compound, symmetry, case, method, volume [Å^3/atom], observed
CoNiCu4Al4, "Cm, #8", -0.5% uniaxial strain along [001], r²SCAN, 12.9, -
Co6Ni2AgAl6, "Fmmm, #69", -, PET-OMat-S (machine-learned potential), 12.3, -
BaPd2Sb2, I4/mmm, +2.4% uniaxial strain along [100], DFT-LDA, 24.0, -
ordered Cd0.6Zn0.4Se0.6Te0.4, "Cm, #8", -, PET-OMat-S (machine-learned potential), 29.7, -
Zr6CSn, "R-3, #148", -, GGA-PBEsol, 20.3, -
FeCoPt5, "R3m, #160", +0.5% uniaxial strain along [0001], GGA-PBEsol, 14.1, -
Sr2RuS4, "I4/mmm, #139", -, revTPSS, 22.7, -
Y3TaS7, "Cmcm, #63", -, GGA-PBEsol, 22.4, -
Ag7Pb3, "C2/m, #12", at 10 GPa, HSE, 18.8, -
Hf6Sn2As, "P-62m, #189", -, HISS+SOC, 20.8, -
M-niobium(V) oxide, -, -2% uniaxial strain along [110], HSE, 13.9, unstrained Nb2O5 (I4/mmm): volume = 14.29 Å³/atom (diffraction)
Co5Al6, "Immm, #71", +0.8% uniaxial strain along [100], MEAM (force field), 12.6, -
ordered Mg0.5Zn0.5Pt3, "Fm-3m, #225", -, rVV10, 15.8, -
Cu3IrIn8, "Pm-3m, #221", -, HSE, 21.3, -
HfMoW2Si4, "Pmmm, #47", -, PET-OMat-S (machine-learned potential), 15.3, -
scheelite-type barium molybdate, "I4_1/a, #88", +3% biaxial strain in the (001) plane, GGA-PBEsol, 16.9, "unstrained BaMoO4 (I41/a): volume = 16.67 Å³/atom (298 K, diffraction)"
Au3In4, C2/m, -, r²SCAN, 23.0, -
Cs2SiF6 (cesium fluorosilicate), "Fm-3m, #225", +1% biaxial strain in the (111) plane, HSE, 20.5, unstrained Cs2SiF6 (Fm-3m): volume = 19.52 Å³/atom (diffraction)
Sr2AgTl, "P2_1/m, #11", -, GGA-PBEsol, 32.8, -
ordered PbZnSe1.75Te0.25, "P3m1, #156", -, r²SCAN, 30.3, -
AuGaBrI3, "P1, #1", -, rVV10, 36.6, -
ordered SrCaSi0.5Ge0.5, "Imma, #74", +3% biaxial strain in the (001) plane, r²SCAN, 32.6, -
Ag3Sn, "Fm-3m, #225", -, WC, 18.5, Ag3Sn (Pmmn): volume = 18.49 Å³/atom (diffraction)
InGa6Sb7, "R3, #146", -, r²SCAN, 29.7, -